Simulation summary

When SnZn2SeTe2 (Cm) is calculated with r2SCAN meta-GGA, the mass per unit volume is 5.361 g/cm³, the nearest-neighbor distance averaged over all atoms is 2.625 angstrom, the unit cell dimension a is 15.78 angstrom, the b-axis lattice constant is 4.311 angstrom, the unit-cell edge length c is 10.70 angstrom and the angle β between the conventional lattice vectors a and c is 96.74 degrees.
We ran PET-OMAD-S (machine-learned potential) on trigonal PtZnGa2 (P-3m1) (remark: without LO-TO splitting) and found that its highest optical phonon frequency at Γ is 250 cm⁻¹.
We ran GGA-PBE on hexagonal TaNbCo4 (P-6m2) (+2.4% (0001) biaxial strain, out-of-plane dimension fixed) and found that its average DOS within approximately ±0.4 eV of the Fermi level is 1.469 states/eV per atom, its spin polarization around the Fermi energy is -9.98 % and its maximum site-projected spin moment is 0.976 μ_B.
When an atomically thin sheet of magnesium iodide is calculated with r2SCAN meta-GGA, the electron affinity is 2.5 eV.
When monoclinic Pd3NiGe4 (Pm) is calculated with GGA-PBEsol, the average DOS within approximately ±0.2 eV of the Fermi level is 0.283 states/eV per atom.
When In2AlP3 (I-4m2) is calculated with GGA-PBEsol, the Debye temperature derived from elastic moduli is 343.1 K.
When trigonal Cd4Mn2S3Se3 (P3m1) (lattice parameters set to Cd4Zn2S3Se3 values) is calculated with PBEsol0, the net magnetization is 0.8 Bohr magnetons per atom.
We ran GGA-PBE on hexagonal HfNbC2 (P-6m2) and found that its mass per unit volume is 9.913 g/cm³, its nearest-neighbor distance averaged over all atoms is 2.304 angstrom, its unit cell dimension a is 3.144 angstrom, its unit-cell edge length c is 5.780 angstrom and its mean Hf-site bond distance (CN = 6) is 2.353 angstrom.
When Cd2STe (P3m1) (P3m1 order with 12% unlike pairs) is calculated with HSE03 (remark: doubtful: it includes the strain energy of another functional's geometry), the energy difference ΔE with respect to the P3m1 arrangement having 25% dissimilar-atom pairs is -1.138 meV atom⁻¹.
When Ba2GaNbO6 (Pmm2) is calculated with WC, the calculated band gap E_g is 0.9 eV.
When rhombohedral GeSi3C4 (R3m) is calculated with GGA-PBEsol, the E_f is 0.6 eV/atom.
We ran GGA-PBE on Cd2Mn2PAs (P4mm) and found that its average DOS within approximately ±0.2 eV of the Fermi level is 0.686 states/eV per atom and its maximum site-projected spin moment is 3.024 μ_B.
When a sheet of WMoSe4 (+2.4% uniaxial strain in its plane, at right angles to a shortest lattice vector) is calculated with GGA-PBEsol, the strain energy E_s is 5.983 meV atom⁻¹ and the 2D uniaxial stress σ (positive in tension) is 2.655 N/m.
When monoclinic SbP4TaO10 (Pc) is calculated with r2SCAN+D3(BJ)-ATM (remark: doubtful: it includes the strain energy of another functional's geometry), the E_f is -1.8 eV/atom.
We ran RPBE on GaAlAs2 (P-4m2) (on the lattice of GaAlP2) and found that its average high-frequency dielectric constant is 9.914.
When cubic MgCr2Te4 (Fd-3m) (P = 5 GPa) is calculated with AM05, the maximum site-projected spin moment is 2.988 μ_B.
We ran SevenNet-0 (machine-learned potential) on defect chalcopyrite cadmium aluminum selenide ((001) plane strained biaxially by +1.6%) and found that its volume is 27 Å³ per atom. Experimentally, unstrained CdAl2Se4 (I-4) has a volume of 25.20 Å³/atom (diffraction).
When hexagonal indium monotelluride (P6_3/mmc) is calculated with RPBE, the average DOS within approximately ±0.2 eV of the Fermi level is 0.319 states/eV per atom and the mean Fermi velocity ⟨v_F⟩ is 8.249 10⁵ m/s.
We ran DFT-LDA on CaMnSO2 (P4/mmm) (at 6 GPa) and found that its average DOS within approximately ±0.4 eV of the Fermi level is 0.298 states/eV per atom and its maximum site-projected spin moment is 2.131 μ_B.
When Zr2CN (C2/m) (+3.6% biaxial strain in the (001) plane) is calculated with GGA-PBE, the unit cell dimension a is 11.31 angstrom, the b-axis lattice constant is 3.412 angstrom, the unit-cell edge length c is 5.610 angstrom, the mass per unit volume is 6.504 g/cm³, the nearest-neighbor distance averaged over all atoms is 2.310 angstrom and the min. Zr–1NN distance is 2.307 angstrom.
When an atomically thin sheet of Sb2Se2Te (+1.5% in-plane biaxial strain) is calculated with r2SCAN meta-GGA, the electron effective mass is 0.13 m_0.
When an atomically thin sheet of CaH4HgO4 is calculated with GGA-PBE, the electron affinity is 2.5 eV.
When cubic potassium fluorosilicate (Fm-3m) (under uniaxial strain of -0.8% in the [001] direction) is calculated with HSE06@PBE, the calculated direct band gap is 9.462 eV. In experiments on unstrained K2SiF6 (Fm-3m), the optical gap is 9.6 eV (powder, 7.3 K, exciton peak in synchrotron VUV luminescence excitation spectrum).
We ran GGA-PBE on tetragonal Sr2ZrRuO6 (P4/mmm) (P = 2 GPa) (remark: doubtful) and found that its net magnetization is 0.2 Bohr magnetons per atom.
When tetragonal InBP2 (P-4m2) is calculated with PBE+D4 (remark: without LO-TO splitting), the highest optical phonon frequency at Γ is 643 cm⁻¹.
We ran GGA-PBE on sphalerite-type cadmium telluride ((111) plane strained biaxially by -1%) and found that its unit cell dimension a is 6.593 angstrom, its mass per unit volume is 5.565 g/cm³, its nearest-neighbor distance averaged over all atoms is 2.852 angstrom, its min. Cd–1NN distance is 2.852 angstrom, its longest Cd–X distance (X = first-shell neighbor) is 2.863 angstrom and its ε_zz (z normal to the (111) plane) is 0.768 %. Measurements on unstrained CdTe (F-43m) find a density of 5.86 g/cm³ (300 K). Measurements on unstrained CdTe (zinc-blende, F-43m) find a = 6.486 Å.
When monoclinic In4Ga2P3Sb3 (Cm) is calculated with GGA-PBE (remark: doubtful: it includes the strain energy of another functional's geometry), the E_f is -0.2 eV/atom.
We ran r2SCAN+rVV10 on B1 hafnium nitride (remark: doubtful) and found that its mean Fermi velocity ⟨v_F⟩ is 11.35 10⁵ m/s.
When rhombohedral ScBN2 (R3m) is calculated with GGA-PBE, the calculated direct band gap is 2.603 eV.
When olivine LFP (under uniaxial strain of +1.5% in the [100] direction) is calculated with GGA-PBEsol (remark: not the ground state), the net magnetization is 0.6 Bohr magnetons per atom. As measured, unstrained LiFePO4 (orthorhombic olivine, Pnma) has a saturation moment per atom of 0.6286 μB (single crystal, in a saturating field, 5 K, pulsed-field magnetization).
When hexagonal niobium monosulfide (P-6m2) is calculated with DFT-LDA, the calculated band gap E_g is 0.0 eV.
We ran rev-vdW-DF2 on ZnSnO3 (R3m) (+1.2% biaxial strain in the (0001) plane) (remark: without LO-TO splitting) and found that its highest optical phonon frequency at Γ is 555 cm⁻¹.